1. Th5GeSe4 [Immm]: r2SCAN+rVV10 volume 26.4 Å³ per atom
2. Ga2Al2GeO8 [C2/m]: DFT (r2SCAN) volume 10.5 Å³ per atom
3. YAgSi [Pnma]: DFT (r2SCAN) volume 20.1 Å³ per atom
4. Ca2Zn15Ga2 [R-3m]: DFT (r2SCAN) volume 16.0 Å³ per atom
5. CsClF4 [I4/mcm]: DFT (r2SCAN) volume 21.5 Å³ per atom
6. YMgRhIn3 [Pmma]: DFT (r2SCAN) volume 21.6 Å³ per atom
7. Hf4Pd7Ga6 [Im-3m]: DFT (r2SCAN) volume 16.4 Å³ per atom
8. ScNb2Al4 [I4/mmm]: DFT (r2SCAN) volume 17.8 Å³ per atom
9. RbKHgSe [F-43m]: r2SCAN+rVV10 volume 32.2 Å³ per atom
10. NpTaO5 [C2/c]: DFT (r2SCAN) volume 13.9 Å³ per atom
11. CuZnP2O7 [P-1]: r2SCAN+U volume 10.8 Å³ per atom
12. Cs2CaMnCl6 [Fm-3m]: r2SCAN+U+rVV10 volume 28.5 Å³ per atom
13. C8H2ClIN2S2Se2 [Pc]: r2SCAN+rVV10 volume 16.4 Å³ per atom; vs observed: volume 17.50 Å³/atom (293 K, diffraction)
14. Y4NiSb [P2_1/m]: DFT (r2SCAN) volume 27.0 Å³ per atom
15. TiFeRhSn [F-43m]: DFT (r2SCAN) volume 15.1 Å³ per atom
16. V3Ni12Zn [P4/mmm]: DFT (r2SCAN) volume 10.9 Å³ per atom